compound & symmetry & case & method & remark & result & measured \\
\hline
chalcostibite CuSbS$_2$ & - & - & r²SCAN & - & cell volume per atom 21.0 Å^3/atom & volume 20.69 Å³/atom (diffraction) \\
SnGe3Si6 & R3m & - & mTASK & - & average electron effective mass 0.28 m_e & - \\
Bi$_2$SnIn$_2$ & C2/m, #12 & +0.5% biaxial strain in the (100) plane & optB86b-vdW & doubtful & near-Fermi-level density of states (DOS, window half-width ≈ 0.2 eV) 0.438 states/eV per atom & - \\
Al$_2$GaPAs$_2$ & P3m1, #156 & - & GGA-PBEsol & - & theoretical band gap 1.16 eV & - \\
NaCl-type InSe & - & - & HSE & without LO-TO splitting & highest optical phonon frequency at Γ 88 cm⁻¹ & InSe (γ (3R), R3m): highest zone-centre phonon 225 cm⁻¹ (single crystal, A1 nonpolar mode, Raman scattering) \\
Br4 In1 K1 Rb2 & P2/m & - & optB88-vdW & - & theoretical band gap 3.08 eV & - \\
scheelite WSrO$_4$ & I4$_1$/a, #88 & - & GGA-PBEsol & - & cell volume per atom 14.4 Å^3/atom & - \\
ZnHf$_4$GeC$_2$ & P$\bar{6}$m2, #187 & - & GGA-PBEsol & - & lowest zone-center optical phonon frequency (negative if imaginary) 48.87 cm⁻¹ & - \\
AgYMg$_2$ & F$\bar{4}$3m, #216 & - & optB86b-vdW & - & near-Fermi-level density of states (DOS, window half-width ≈ 0.2 eV) 0.611 states/eV per atom; average electron speed at the Fermi level 4.162 10⁵ m/s & - \\
LiCuAl2Se4 & I-42m & - & PET-OMat-S (machine-learned potential) & - & lowest zone-center optical phonon frequency (negative if imaginary) 74.76 cm⁻¹ & - \\
CuYLa$_2$O$_6$ & P2/m, #10 & - & AM05 & doubtful: the cell and its end members may not have kept one structure & enthalpy of mixing ΔH$_{mix}$ from the P2/m end members La$_3$CuO$_6$ and Y$_3$CuO$_6$ 40.33 meV per atom & - \\
BaAsF & Cmcm, #63 & +1% biaxial strain in the (001) plane & DFT-LDA & - & theoretical band gap 0.00 eV & - \\